Within PBEsol, MnFePd6 (space group P4/mmm) ((001) in-plane biaxial strain of +1.5%, no out-of-plane cell relaxation) is found to have an average DOS within approximately ±0.2 eV of the Fermi level of 0.735 states/eV per atom, a spin polarisation in the vicinity of the Fermi level of -17.26 %, a highest spin moment of any atom of 3.845 μB and an average in-plane normal stress (+ tensile, − compressive) of 5.715 GPa. Within PET-OMat-S (machine-learned potential), bcc Fe (starting from a body-centered cubic lattice) is found to have a bulk modulus B_0 of 123 GPa. As measured, it has a bulk modulus of 170 GPa (α). Within PBE+D3(BJ), NbS2Cl2 (space group C2/m) (-2.4% uniaxial strain parallel to [100]) is found to have an energy difference ΔE with respect to the unstrained lattice of 3.168 meV/atom and a uniaxial normal stress (compression negative) of -1.707 GPa. Within PBE0@PBE, Ru2GeSi (space group P21) (at 4.5 GPa) (remark: doubtful: the step to a band edge, which was taken from another method's bands, may not hold here) is found to have a computed min. direct gap of 0.895 eV. Measurements on RuSi0.5Ge0.5 (alloy, P213) at ambient pressure find a band gap of 0.2 eV (electrical transport). WMoS2Se2 (space group Cm) (+0.8% uniaxial strain parallel to [010]) was studied in PET-MAD-S 1.6+D3(BJ) (machine-learned potential), where its atomic volume equals 19.4 Å^3/atom. Within r²SCAN, Ga4Cl7 (space group R-3m) (at 6 GPa) is found to have a relative volume change of -19.28 %. Within PBEsol, CuAu-ordered AlInAs2 (space group P-4m2) is found to have a conduction-band effective mass of 0.05 m0. Within PBE+D3, cubic CsCdCl3 (space group Pm-3m) (biaxial ε_∥ = +2%, (001) plane) is found to have an atomic volume of 30.6 Å^3/atom. In the lab, unstrained CsCdCl3 (Pm-3m) shows a volume of 28.12 Å³/atom (diffraction). Within PBE0, KAlTe2 (space group I4/mcm) ((001) in-plane biaxial strain of +2%, no out-of-plane cell relaxation) is found to have a computed min. direct gap of 3.163 eV. Fe2PdNiB2 (space group Cm) (+2.25% [100]/[010] shear strain) was studied in PBEsol, where its net magnetization equals 0.72 μB/atom. Within r²SCAN, CaAl2HfO6 (space group R32) (at 10 GPa) is found to have a computed VBM–CBM gap of 4.68 eV. ZrTi3Si3Ge (space group Pm) was studied in r²SCAN, where its average DOS within approximately ±0.2 eV of the Fermi level equals 0.268 states/eV per atom. Within LAK, B2 CsCl is found to have a computed min. direct gap of 5.899 eV. In the lab, it shows a band gap of 8.3 eV. Within r²SCAN, Y2SnSiO7 (space group Cm) is found to have an atomic volume of 14.3 Å^3/atom. AlGa2Sb3 (space group P3m1) was studied in r²SCAN, where its bulk modulus B_0 equals 54 GPa. Au4Cu5Sn3 (space group P3m1) was studied in PET-OMat-S (machine-learned potential), where its E_f equals 0.04 eV atom⁻¹. Ge2Sb2Te5 (space group Cm) (+2.4% uniaxial strain along [001]) was studied in PBEsol, where its energy difference ΔE with respect to the unstrained lattice equals 3.447 meV/atom and its uniaxial normal stress (compression negative) equals 1.457 GPa. Within revPBE, Mg2AuAg (space group Fm-3m) (biaxial ε_∥ = +3%, (111) plane) is found to have an average DOS within approximately ±0.2 eV of the Fermi level of 0.288 states/eV per atom, an avg. Fermi velocity v_F of 12.46 10⁵ m/s and an average in-plane normal stress (+ tensile, − compressive) of 4.210 GPa. Within r²SCAN, TlScSe2 (space group R-3m) is found to have a directionally averaged hole effective mass (harmonic mean) of 0.258 m0 and a T_m of 1365 K. Mg4RhNi6P6 (space group Im-3m) was studied in PBE, where its E_f equals -0.60 eV atom⁻¹. Ba4CaZr5O15 (space group Cmmm) (+2% uniaxial strain parallel to [001]) was studied in PBE, where its lattice constant a equals 5.936 Å, its cell length b equals 29.60 Å, its cell length c equals 4.294 Å, its crystal density equals 5.659 g cm⁻³, its average nearest-neighbor distance ⟨d_NN⟩ equals 2.268 Å and its shortest Ba–neighbor distance in the first coordination shell equals 2.923 Å. Within SevenNet-0 (machine-learned potential), a free-standing 2D crystal of GeS (remark: doubtful: it relaxed to a cell whose proportions differ from the given one's by over 8%; without LO-TO splitting) is found to have a highest optical phonon frequency at Γ of 228 cm⁻¹. Within AM05, β-BiI (initial structure: C2/m, variant 1) (remark: doubtful: it includes the strain energy of another functional's geometry) is found to have an E_f of -0.43 eV atom⁻¹. In the lab, it shows a formation enthalpy of -13.33 kcal/mol (298 K). Within PBEsol, cubic perovskite BaRuO3 is found to have an atomic volume of 12.6 Å^3/atom. In the lab, BaRuO3 (R-3m) shows a volume of 13.78 Å³/atom (diffraction). Hf2Ti5N7 (space group C2/m) (C2/m site ordering, fraction of unlike pairs = 52%) was studied in r²SCAN, where its E_f equals -1.96 eV atom⁻¹. Within PBEsol, CsAu3Se2 (space group P-3m1) is found to have an E_f of -0.40 eV atom⁻¹. Within EAM (force field), FeSi-type PtAl is found to have a lowest optical phonon frequency at Γ (imaginary shown as negative) of 46.69 cm⁻¹. PtNi3Ge2Si2 (space group Pm) was studied in PBE, where its atomic volume equals 13.8 Å^3/atom. Within PBEsol, BaZrIn3Sn3 (space group P4mm) (at the lattice parameters of CaZrIn3Sn3) is found to have an average DOS within approximately ±0.2 eV of the Fermi level of 0.485 states/eV per atom. Within PBEsol, MgMnOS (space group Cm) is found to have a highest spin moment of any atom of 4.033 μB. α-Ti ((0001) in-plane biaxial strain of +2.4%, no out-of-plane cell relaxation) was studied in PBEsol, where its average nearest-neighbor distance ⟨d_NN⟩ equals 2.858 Å, its shortest Ti–neighbor distance in the first coordination shell equals 2.858 Å and its longest Ti bond length in the first coordination shell equals 2.966 Å. Within PBEsol, MgNiCr4O8 (space group F-43m) (biaxial ε_∥ = +2.4%, (111) plane) (remark: doubtful: a reported test of magnetic order or of stability may not show what is said of it) is found to have a net magnetization of 0.93 μB/atom.